Crystal  Symmetry  System  Theory  Remark  Result  lab value
HgSO4  Pmn21  -  HSE06  -  theoretical E$_{g}$ (direct) 3.71 eV; theoretical band gap with SOC 3.18 eV; mass density 6.24 g/cm^3; E$_{compound}$ − E$_{competing}$ phases -45 meV per atom  band gap 4.13 eV (298 K, UV-Vis-NIR transmittance), density 6.47 g/cm³ (orthorhombic, 298 K)
Sc$_{10}$Ga$_{3}$Sb$_{3}$  P$\bar{6}$2m  -  r²SCAN+rVV10  the magnetic order is undecided  maximum on-site magnetic moment 0.08 μB; μ_0M_s 0.02 T; absolute spin polarisation at the Fermi level 9 %; energy by which FM order is favored over the best competing order 1 meV per magnetic atom  -
Sb$_{4}$SeS$_{2}$  R$\bar{3}$m  -  r²SCAN+D4  -  B$_{0}$ 34 GPa  -
ThPtAl$_{3}$  I4mm  -  r²SCAN  -  ΔE$_{f}$ -0.92 eV per atom  -
Hf$_{3}$AlC$_{2}$ MAX phase  -  interstitial Al  r²SCAN  -  E$_{bind}$ (single Al interstitial) 0.30 eV; voltage for inserting one aluminum atom 0.10 V; volume change on inserting one Al atom 6.9 Å^3; change in the cell's net magnetic moment due to a single aluminum interstitial 0.00 μB  -
CrB-type niobium monoboride  -  (0 1 0) facet  r²SCAN  -  r2SCAN E$_{ads}$(NH$_{3}$, molecular) -1.16 eV  -
Lu$_{2}$CSe  R$\bar{3}$m  -  HSE06  -  theoretical E$_{g}$ (direct) 0.95 eV; theoretical band gap with SOC 0.07 eV  -
HfTa$_{3}$Co$_{2}$  Fmm2  -  r²SCAN  -  mass density 14.73 g/cm^3; E$_{compound}$ − E$_{competing}$ phases 69 meV per atom; crystal binding energy relative to isolated atoms 6.77 eV per atom; density of states at the Fermi level 0.83 per eV per atom  -